Simulation summary

Rb3Na3Gd2Br12 [P1] by r2SCAN+rVV10 (remark: the magnetic order is undecided) → largest atomic moment 6.97 μB, magnetisation 0.25 T, lead of parallel spins over the best other order 0.0 meV per magnetic atom
CsVF3 [P63/mmc] by r2SCAN+U → largest atomic moment 2.21 μB, magnetisation 0.00 T, lead of parallel spins over the best other order -122 meV per magnetic atom
Sr4Ni3C18 [P-3m1] by r2SCAN+rVV10 (remark: the magnetic order is undecided) → largest atomic moment 0.54 μB, magnetisation 0.03 T, size of the spin polarisation at Fermi level 13 %
CuCr3O6 [R3] by r2SCAN+U → largest atomic moment 2.42 μB, magnetisation 0.85 T, lead of parallel spins over the best other order 28.8 meV per magnetic atom
Ce2Mn2Zn15 [R-3m] by DFT-r2SCAN → largest atomic moment 3.91 μB, magnetisation 0.00 T, size of the spin polarisation at Fermi level 0.0 %
YFe3Co2 [P6/mmm] by DFT-PBE → largest atomic moment 2.49 μB, magnetisation 1.35 T, size of the spin polarisation at Fermi level 64 %, lead of parallel spins over the best other order 93 meV per magnetic atom
CuBe2Cr3O12 [C2] by DFT-PBE → largest atomic moment 0.54 μB, magnetisation 0.04 T, size of the spin polarisation at Fermi level 100 %, lead of parallel spins over the best other order 0.0 meV per magnetic atom
Mn2Zn2N [P4/mmm] by DFT-r2SCAN → largest atomic moment 3.17 μB, magnetisation 0.00 T, size of the spin polarisation at Fermi level 0.0 %, lead of parallel spins over the best other order -46.6 meV per magnetic atom
Cr3MoS6 [R-3] by DFT-r2SCAN → largest atomic moment 2.78 μB, magnetisation 0.00 T, lead of parallel spins over the best other order -87 meV per magnetic atom
CrFe3B2 [Fmm2] by DFT-PBEsol (remark: the magnetic order is undecided) → largest atomic moment 1.14 μB, magnetisation 0.00 T, size of the spin polarisation at Fermi level 0.0 %, lead of parallel spins over the best other order -1 meV per magnetic atom
MnThTe3 [Cmcm] by DFT-r2SCAN → largest atomic moment 4.39 μB, magnetisation 0.00 T, lead of parallel spins over the best other order -17 meV per magnetic atom
KCrSn2O6 [Pm] by r2SCAN+U (remark: the magnetic order is undecided) → largest atomic moment 2.49 μB, magnetisation 0.00 T, lead of parallel spins over the best other order 0.0 meV per magnetic atom
Gd6PtAu2 [P-62m] by DFT-PBE → largest atomic moment 7.23 μB, magnetisation 2.21 T, size of the spin polarisation at Fermi level 0.0 %, lead of parallel spins over the best other order 19 meV per magnetic atom
ThFe2SiC [Cmcm] by DFT-r2SCAN → largest atomic moment 2.09 μB, magnetisation 0.00 T, size of the spin polarisation at Fermi level 0.0 %, lead of parallel spins over the best other order -104 meV per magnetic atom
Rb2NiVS4 [Fddd] by r2SCAN+rVV10 → largest atomic moment 0.79 μB, magnetisation 0.00 T, lead of parallel spins over the best other order -2 meV per magnetic atom
Sr4Cu3GaO8 [I4/mmm] by DFT-r2SCAN → largest atomic moment 0.45 μB, magnetisation 0.00 T, lead of parallel spins over the best other order -65 meV per magnetic atom
W4MnFeB4 [P4/m] by DFT-r2SCAN → largest atomic moment 2.45 μB, magnetisation 0.00 T, size of the spin polarisation at Fermi level 0.0 %, lead of parallel spins over the best other order -73 meV per magnetic atom
Lu3Co8Zn [R-3m] by DFT-r2SCAN (remark: the magnetic order is undecided) → largest atomic moment 1.76 μB, magnetisation 0.00 T, size of the spin polarisation at Fermi level 0.0 %, lead of parallel spins over the best other order -2 meV per magnetic atom
Mo2Br3Cl3 [Amm2] by r2SCAN+U+rVV10 → largest atomic moment 2.12 μB, magnetisation 0.00 T, lead of parallel spins over the best other order -136 meV per magnetic atom
ThCo2As2 [I4/mmm] by DFT-r2SCAN → largest atomic moment 1.15 μB, magnetisation 0.00 T, size of the spin polarisation at Fermi level 0.0 %, lead of parallel spins over the best other order -30 meV per magnetic atom
Fe3Co4Ir [Im-3m] by DFT-r2SCAN → largest atomic moment 3.11 μB, magnetisation 2.15 T, size of the spin polarisation at Fermi level 54 %, lead of parallel spins over the best other order 183 meV per magnetic atom
TlFeO2 [R32] by DFT-r2SCAN → largest atomic moment 3.49 μB, magnetisation 0.00 T, lead of parallel spins over the best other order -450 meV per magnetic atom
Sr2MnIF5 [C2/m] by DFT-r2SCAN → largest atomic moment 4.12 μB, magnetisation 0.00 T, lead of parallel spins over the best other order -19 meV per magnetic atom
BaBi2NiO6 [P21] by r2SCAN+U → largest atomic moment 1.67 μB, magnetisation 0.00 T, lead of parallel spins over the best other order -29 meV per magnetic atom
CoMnO2 [P21/c] by DFT-HSE06 → largest atomic moment 3.98 μB, magnetisation 0.00 T, lead of parallel spins over the best other order -115 meV per magnetic atom
NaMnAlAs2 [P-4m2] by DFT-r2SCAN → largest atomic moment 3.95 μB, magnetisation 0.00 T, lead of parallel spins over the best other order -226 meV per magnetic atom
Lu2PaS4 [P2/m] by DFT-r2SCAN (remark: the magnetic order is undecided) → largest atomic moment 0.91 μB, magnetisation 0.10 T, size of the spin polarisation at Fermi level 21 %, lead of parallel spins over the best other order 2 meV per magnetic atom
B2 CoGa by DFT-PBE → largest atomic moment 0.41 μB, magnetisation 0.00 T, size of the spin polarisation at Fermi level 0.0 %, lead of parallel spins over the best other order -6 meV per magnetic atom
Ni2Fe3F10 [C2/m] by r2SCAN+U → largest atomic moment 3.51 μB, magnetisation 0.54 T, lead of parallel spins over the best other order -22 meV per magnetic atom
Ba2PaPuO6 [Fm-3m] by DFT-r2SCAN → largest atomic moment 4.26 μB, magnetisation 0.00 T, lead of parallel spins over the best other order -1 meV per magnetic atom
LiCrVSe3 [R-3] by r2SCAN+rVV10 → largest atomic moment 2.72 μB, magnetisation 0.00 T, lead of parallel spins over the best other order -35 meV per magnetic atom
brownmillerite-type Sr2MnGaO5 by DFT-r2SCAN → largest atomic moment 3.14 μB, magnetisation 0.00 T, lead of parallel spins over the best other order -54 meV per magnetic atom [observed: ordered moment = 3.16 μB (for Mn, neutron powder diffraction)]